* Sc$_{6}$Sb$_{2}$N$_{5}$ [P6$_{3}$/mmc]: r²SCAN+rVV10 volume 14.9 Å³ per atom
* Pt$_{3}$Pd$_{5}$SiAs$_{15}$ [R3]: r²SCAN volume 18.1 Å³ per atom
* Ti$_{2}$NS$_{2}$ [R-3m]: r²SCAN volume 15.1 Å³ per atom
* Cd4ZnO5 [R3m]: r²SCAN volume 15.3 Å³ per atom
* Ga$_{3}$Ni$_{2}$Li$_{2}$ [Cmmm]: r²SCAN volume 12.9 Å³ per atom
* NiLaO$_{3}$ [P2$_{1}$/m]: HSE volume 13.2 Å³ per atom [experiment: NiLaO3 (R-3c): volume 11.30 Å³/atom (diffraction)]
* BeBaO$_{2}$ [Cmce]: r²SCAN volume 13.0 Å³ per atom
* Cr$_{4}$SiB$_{4}$ [Immm]: GGA-PBEsol volume 8.4 Å³ per atom
* HfLi$_{2}$Br$_{6}$ [P-31m]: HSE06+D3 volume 24.6 Å³ per atom
* Ru$_{4}$Ti$_{3}$Si [Im-3m]: r²SCAN volume 13.8 Å³ per atom
* double perovskite MoMgBa$_{2}$O$_{6}$: r²SCAN volume 13.3 Å³ per atom
* HgTe$_{2}$ [P3$_{2}$21]: r²SCAN+rVV10 volume 32.2 Å³ per atom
* Pt$_{6}$La$_{2}$Si [P-3m1]: r²SCAN volume 18.8 Å³ per atom
* Ti2OsO6 [Pbcn]: r²SCAN volume 10.4 Å³ per atom
* NiThBN [P4/nmm]: r²SCAN+rVV10 volume 12.5 Å³ per atom
* InLi$_{3}$O$_{3}$ [R-3c]: r²SCAN+rVV10 volume 11.0 Å³ per atom [experiment: InLi3O3 (P-3c1): volume 9.91 Å³/atom (diffraction)]
* Hf$_{2}$TlGeTe$_{2}$ [P6$_{3}$/mmc]: r²SCAN+rVV10 volume 26.5 Å³ per atom
* NbBiNa$_{2}$O$_{6}$ [R3]: r²SCAN volume 13.6 Å³ per atom
* Al$_{2}$MoTiSi$_{2}$ [Amm2]: r²SCAN volume 14.6 Å³ per atom
* TaZrRa$_{2}$O$_{6}$ [P6$_{3}$/mmc]: r²SCAN volume 15.2 Å³ per atom
* K2ZnSnTe4 [I-42m]: r²SCAN+rVV10 volume 32.6 Å³ per atom
* Ga$_{4}$Bi$_{3}$S$_{4}$ [P312]: rev-vdW-DF2 volume 28.1 Å³ per atom
* CoFeMnSb [P2$_{1}$/m]: r²SCAN volume 14.8 Å³ per atom
* Ni11V8O32 [P-1]: r²SCAN+U volume 10.8 Å³ per atom